Simulation summary

1. intermetallic Sm2ZnAl (P4/mmm, #123), on the lattice of Sm2ZnIn: HSE06 (remark: doubtful: a control may not isolate what it is meant to, or may not be quite as described) electronic DOS in a window of about ±0.2 eV centered on the Fermi energy 1.935 states/eV per atom, near-E_F spin polarization 77.78 %, largest local magnetic moment (spin contribution) 5.473 μ_B
2. scandium magnesium sulfide Sc2MgS4 (R3m, #160): PBEsol ΔE_f -1.67 eV per atom
3. PbGeP2 (I-42d, #122): r²SCAN ρ 5.924 g/cc, mean nearest-neighbour (NN) spacing 2.482 Å, lattice parameter a 6.774 Å, c-axis lattice parameter 8.352 Å, average of the 4 shortest interatomic distances from the Pb site 2.955 Å
4. strontium silver telluride SrAg2Te2 (P-3m1, #164): PBEsol direction-averaged hole mass m_h (harmonic mean) 0.183 m_0
5. magnesium orthovanadate (Cmce, #64), +2.4% uniaxial strain along [001]: PBE0 calculated energy gap 5.73 eV; vs experiment: unstrained Mg3V2O8 (Cmce): optical gap 3.85 eV (fundamental absorption boundary, optical absorption)
6. B4N2PAs (P3m1, #156): PET-OMat-S (machine-learned potential) frequency of the lowest Γ-point optical mode (negative values denote imaginary frequencies) 129.6 1/cm
7. nitrogen (C2/c, #15), at 8 GPa: r2SCAN+D3(BJ) calculated energy gap 6.66 eV; vs experiment: N2 (Pa-3): optical gap 8.5 eV (film, 6 K, VUV absorption)
8. lutetium sodium gallium sulfide LuNa2GaS4 (I-4, #82), on the lattice of LuAg2GaS4: PBEsol frequency of the lowest Γ-point optical mode (negative values denote imaginary frequencies) -28.48 1/cm
9. intermetallic TaCu3 (Pm-3m, #221): HSE12 volume 13.9 Å³ per atom
10. Ga2Al3P4As (Imm2, #44): LDA direction-averaged hole mass m_h (harmonic mean) 0.268 m_0
11. sodium lanthanum zirconium oxide NaLaZrO4 (P4/nmm, #129): r²SCAN frequency of the lowest Γ-point optical mode (negative values denote imaginary frequencies) -78.15 1/cm
12. barium cadmium sulfide BaCd2S3 (Immm, #71): N12 (remark: without LO-TO splitting) maximum zone-center phonon frequency (no LO-TO splitting) 256 1/cm